First-principles data

| Compound | Space group | Case | observed | Theory | Remark | Result |
|---|---|---|---|---|---|---|
| Al3InN4 | Cm | (010) surface, 6.4 Å film | - | vdW-DF-cx | - | calculated bandgap energy 1.82 eV |
| Pb2Si3C5 | C2 | neutral C vacancy (site 3 of 3), 30-atom cell | - | SCAN | - | calculated maximum bandgap in the neighbourhood of the Fermi energy 0.700 eV; calculated gap between the highest occupied and lowest unoccupied levels 0.178 eV |
| Ru3Rh4 | C2/m | (100) surface, 8.9 Å film | - | LDA | - | work function Φ 4.83 eV |
| ordered Sn0.375Si0.625 | P3m1, #156 | Mg atom occupying a Si lattice site (site 3 of 5), on 1 of 20 sublattice sites | - | PBEsol | - | DOS near EF (about ±0.4 eV) 0.151 states/eV per atom |
| CoAgAl (11-20) surface | P3m1, #156 | 5.6 Å thick film | - | PBE | - | surface formation energy 1.15 J m⁻² |
| LaHg2 | P6/mmm, #191 | - | volume 25.83 Å³/atom (diffraction) | LDA | - | V/N 24.7 Å3/atom |
| HfZr2Ni3Al3 (010) surface | Amm2, #38 | 11.8 Å thick film | - | PBE | - | DOS near EF (about ±0.2 eV) 0.635 states/eV per atom |
| Ge2PBr | - | neutral P-on-Br antisite in a sheet, under +2% of biaxial strain in its plane, 32-atom cell | - | PW91 | doubtful | conduction band minimum below the vacuum level 4.77 eV |
| B-Nb2O5 | C2/c | neutral Nb vacancy, 28-atom cell, O-rich | - | SevenNet-0+D3(BJ) (machine-learned potential) | - | defect formation enthalpy ΔHf 7.36 eV |
| LiZrNbCu | Pmm2 | (010) surface, 19.5 Å film | - | PBE | - | work function Φ 3.92 eV |
| CuPt | P4/mmm | - | - | LAK | - | V/N 14.2 Å3/atom |
| Si6Ge5Sn | P3m1, #156 | neutral vacancy on the Ge sublattice (site 1 of 5), 36-atom host supercell, chemical potentials taken from the elemental phases | - | r2SCAN | doubtful | defect formation enthalpy ΔHf 3.24 eV |
| WGe2 (001) surface | I4/mmm, #139 | 16.4 Å thick film | - | PBEsol | - | average distance from each atom to its closest neighbor 2.674 Å; slab thickness d between the centres of the outermost atoms 15.06 Å; shortest interatomic distance d_min 2.657 Å |
| ordered Hf0.75Zr0.25O2 | Pmm2, #25 | In atom occupying a Hf lattice site (site 2 of 2), on 1 of 6 sublattice sites | - | MACE-MPA-0 (machine-learned potential) | - | substitution energy E_sub 7.62 eV |
| WGeSi | - | thin (110)-oriented layer, about 12 Å thick, with platinum in place of the outermost germanium | - | rSCAN | - | DOS near EF (about ±0.2 eV) 0.498 states/eV per atom |
| C49 TiSi2 | Cmcm | (001) surface, 8.9 Å film | - | PBEsol | doubtful | DOS near EF (about ±0.2 eV) 0.351 states/eV per atom |
| SrCo2As2 (101) surface | I4/mmm, #139 | 3.7 Å thick film | - | PBEsol | - | average distance from each atom to its closest neighbor 2.407 Å; slab thickness d between the centres of the outermost atoms 2.819 Å; shortest interatomic distance d_min 2.243 Å |
| Ti5SiN8 | I-4, #82 | neutral interstitial H atom, 28-atom host supercell, chemical potentials taken from the elemental phases | - | PBE | - | defect formation enthalpy ΔHf 0.19 eV |
| FePt2Ni | Pmmm, #47 | - | - | PBE | - | total magnetic moment per atom 1.06 μB/atom |
| CsKPbO3 | P21/m, #11 | - | - | HSE03 | doubtful: it includes the strain energy of another functional's geometry | alloy formation enthalpy from the Cmcm parent compounds Cs2PbO3 and K2PbO3 -22.62 meV per atom |
| ThCr2Si2 | I4/mmm, #139 | Ta atom occupying a Th lattice site, on 1 of 5 sublattice sites | - | PET-OMat-S (machine-learned potential) | - | substitution energy E_sub 2.39 eV |
| La2OSe2 | P21/c, #14 | - | - | PBE+D3(BJ) | doubtful | electron effective mass 1.36 m0 |
| CeHfN2 | - | (110) film, about 7 Å thick ({100} on the underlying cubic axes) | - | PBEsol | - | cell length a 4.738 Å; cell parameter along the b axis 4.755 Å; average distance from each atom to its closest neighbor 2.274 Å; thickness between the outermost atoms 4.991 Å |
| ordered ZnSe0.5S0.5 (100) surface | Pmn21, #31 | 7.8 Å thick film | - | PBE | - | calculated minimum direct band gap 2.849 eV |
| ordered Ge0.5Si0.5O2 (001) surface | P21/c, #14 | 7.0 Å thick film | - | PBEsol | - | ionization energy 7.18 eV |
| NbReGe4 (100) surface | C2/m, #12 | 16.5 Å thick film | - | PBEsol | - | surface formation energy 1.50 J m⁻² |
| C14 ZrOs2 (10-10) surface | - | 9.0 Å thick film | - | r2SCAN | - | work function Φ 3.98 eV |
| Ga2AlN3 | P3m1, #156 | P atom occupying a N lattice site (site 1 of 6), on 1 of 24 sublattice sites | Ga2AlN3 (alloy, P63mc): band gap 4.09 eV (film, photoluminescence peak) | r2SCAN | - | calculated maximum bandgap in the neighbourhood of the Fermi energy 2.097 eV; calculated gap between the highest occupied and lowest unoccupied levels 2.097 eV |
| TlCl (001) surface | Fm-3m, #225 | 16.3 Å thick film | - | PBE | - | surface formation energy 0.07 J m⁻² |
| ScSbSeTe2 | - | neutral Te-on-Se antisite defect in a sheet, 35-atom host supercell, chemical potentials taken from the elemental phases | - | SevenNet-0 (machine-learned potential) | - | defect formation enthalpy ΔHf 0.11 eV |
| ordered Al0.5In0.5N | P-4m2, #115 | - | - | PW91 | doubtful: it includes the strain energy of another functional's geometry | alloy formation enthalpy from the F-43m parent compounds InN and AlN 61.75 meV per atom |
| ordered Ga0.25Al0.75N | P3m1, #156 | - | Ga0.25Al0.75N (alloy, wurtzite, P63mc): band gap 5.25 eV (film, 300 K, deep-UV photoluminescence) | mBJ | - | calculated maximum bandgap in the neighbourhood of the Fermi energy 4.390 eV; calculated gap between the highest occupied and lowest unoccupied levels 4.390 eV |